First-principles data

HSE06 hybrid DFT run on Pb2Cs2Br3I3 in Pmmm finished: theoretical band-gap energy = 2.08 eV [experimental value: Pb2Cs2Br3I3 (alloy, Pnma): band gap 2.17 eV (film, 295 K, optical absorption)]
SevenNet-l3i5+D3(BJ) (machine-learned potential) run on Ga2TeSe, sheet, +1% uniaxial strain in its plane, at right angles to a shortest lattice vector finished: softest optical mode frequency at q = 0 (negative if unstable) = 35.36 cm⁻¹
SevenNet-0 (machine-learned potential) run on BiYBa2O6 in P4/mmm, ordered P4/mmm structure with 33% unlike-atom pairs finished: total-energy difference E − E(ordered Fm-3m) = 77.53 meV atom⁻¹
RPBE+D3 run on InSe in F-43m finished: theoretical band-gap energy = 0.00 eV [experimental value: InSe (γ): band gap 1.25 eV (direct, bulk)]